Q: What does MACE-MPA-0 (machine-learned potential) give for GaVTa in Imma, no. 74 (+1% equibiaxial strain in (100))?
A: The V/N is 15.5 Å^3/atom.

Task: estimate the HSE06 result for cubic In$_{2}$O$_{3}$.
Answer: computed energy band gap 2.61 eV
In the lab, it shows a band gap of 2.7 eV (300 K, indirect).

Task: estimate the LDA result for NbYO$_{4}$ in P2/c, no. 13.
Answer: E$_{f}$ -3.56 eV/atom

Q: What does HISS+SOC give for Ca$_{4}$GeSe$_{5}$ in I4, no. 79?
A: The computed direct band gap is 3.268 eV and the hole effective mass (harmonic mean over directions) is 0.681 m_e.

Q: What does PET-OMat-S (machine-learned potential) give for Ga$_{2}$AuLa$_{3}$ in P4/mmm, no. 123 (ε$_{biax}$ = -2.25% in the (001) plane, all other strains zero)?
A: The minimum optical phonon frequency ω$_{min}$ at the Γ point (imaginary modes negative) is 52.90 cm⁻¹.

Q: What does r2SCAN give for Pb$_{2}$NaKBr$_{6}$ in R3, no. 146 (+1.6% uniaxial strain parallel to [1-100]) (remark: without LO-TO splitting)?
A: The top zone-centre optical mode is 145 cm⁻¹.

Task: estimate the MACE-MPA-0 (machine-learned potential) result for Ta$_{2}$MgS$_{6}$ in C2/m, no. 12.
Answer: compression modulus 27 GPa

Task: estimate the evGW0@r²SCAN result for Al$_{4}$CS$_{2}$O$_{2}$ in Cmc2$_{1}$, no. 36.
Answer: computed energy band gap 3.48 eV

Task: estimate the PBEsol result for ZnInScSe$_{3}$ in Cmcm, no. 63.
Answer: minimum optical phonon frequency ω$_{min}$ at the Γ point (imaginary modes negative) 23.39 cm⁻¹

Task: estimate the PBEsol result for B3 ZnO (-2.4% uniaxial strain parallel to [001]) (remark: without LO-TO splitting).
Answer: top zone-centre optical mode 392 cm⁻¹
Experiment gives unstrained ZnO (P63mc) a highest zone-centre phonon of 551.7 cm⁻¹ (single crystal, 10 K, inelastic neutron scattering).

Task: estimate the LDA result for In$_{4}$PAsSb$_{2}$ in I-42m, no. 121.
Answer: E$_{f}$ -0.13 eV/atom

Task: estimate the r2SCAN result for Al$_{2}$PtHf$_{6}$ in P-62m, no. 189 (under an applied pressure of 6 GPa) (remark: without LO-TO splitting).
Answer: top zone-centre optical mode 340 cm⁻¹